Simulation summary

When HfO2 (hafnium oxide) in #137 (ε_biax = +0.75% in the (001) plane) is calculated with SevenNet-0+D3(BJ) (machine-learned potential), the average volume per atom is 11.1 Å3/atom. Experimentally, unstrained HfO2 (P21/c) has a volume of 11.53 Å³/atom (diffraction).
When Ba2LaTaO6 (barium lanthanum tantalum oxide) in #12 (+2% equibiaxial strain in (001), other strain components zero) is calculated with PET-OMAD-S (machine-learned potential), the strain energy is 8.989 meV atom⁻¹ and the mean biaxial stress (tension positive) is 4.317 GPa.
We ran GGA-PBE on Li2MnV3O8 (lithium manganese vanadium oxide) in #186 and found that its lattice constant a is 5.763 Å, its unit-cell parameter c is 9.759 Å, its density is 4.136 g/cc and its average distance from each atom to its closest neighbor is 1.921 Å.
When Eu4PtGa12 intermetallic in #229 is calculated with PBE+U, the largest atomic spin magnetic moment is 6.690 μ_B.
When CoPt2Ni intermetallic in #119 is calculated with GGA-PBEsol, the formation energy from the elements is -0.06 eV/atom.
We ran GGA-PBEsol on Au4In7Sb (gold indium antimonide) in #38 (uniaxial ε_[010] = +3%, ε_⊥ = 0) and found that its average distance from each atom to its closest neighbor is 2.852 Å, its min. Sb–1NN distance is 2.866 Å and its d_max from Sb to its first coordination shell is 2.904 Å.
When alpha-Ga2O3 (ε_biax = +0.8% in the (0001) plane) is calculated with MACE-MPA-0 (machine-learned potential), the average volume per atom is 10.1 Å3/atom. Measurements on unstrained Ga2O3 (C2/m) find a volume of 10.44 Å³/atom (273 K, diffraction).
We ran GLLB-SC on GaPSe4 in #82 (ε_biax = -2.4% in the (001) plane) and found that its CBM effective mass is 0.76 m_e.